First-principles data

Within LDA, intermetallic TaNbPd₂ in P4/mmm (remark: doubtful) is found to have a mean Fermi velocity of 4.913 10⁵ m/s.
Within HSE, AgCu₂AsTe₄ in I4̄2m (+0.8% (001) biaxial strain) (remark: doubtful) is found to have a calculated smallest direct gap of 0.287 eV.
Within r²SCAN, MgCu₂HfTe₄ (magnesium copper hafnium telluride) in I4̄2m (-3% biaxial strain parallel to (001), zero out-of-plane strain) is found to have a mean distance to the nearest neighbour of 2.593 Å, a shortest distance from Hf to its first shell of neighbours of 2.712 Å and a longest distance from Hf to its first shell of neighbours of 2.712 Å.
Within GGA-PBEsol, ScWN₃ (scandium tungsten nitride) in Ama2 is found to have a bulk modulus of 141 GPa.
Within HSE, intermetallic AgAuIn₄ in P4/mmm (remark: doubtful: it includes the strain energy of another functional's geometry) is found to have a formation energy of -0.2 eV per atom.
intermetallic Nb₂TaIr in P4₂/mmc was studied in PET-MAD-S 1.6 (machine-learned potential), where its formation energy equals -0.5 eV per atom.
B-diniobium pentoxide was studied in vdW-DF3-opt1, where its volume equals 12 Å³ per atom. In experiments on it, the volume is 11.91 Å³/atom (diffraction).
Within SCAN, VSe in P63/mmc (+1% uniaxial strain along [0001]) (remark: not the ground state) is found to have a calculated band gap of 0.2 eV.